r²SCAN gives WC in Fm-3m, No. 225 a volume of 10.4 A^3/atom. When WC (P-6m2) is measured, the volume is 10.32 Å³/atom (diffraction).

r²SCAN gives Y6Al2BC in Fm-3m, No. 225 a volume of 24.3 A^3/atom.

r2SCAN+rVV10 predicts that ScTa2S6 in P-31m, No. 162 has a volume of 20.5 A^3/atom.

r²SCAN predicts that Y2B5 in P21/c, No. 14 has a volume of 12.5 A^3/atom.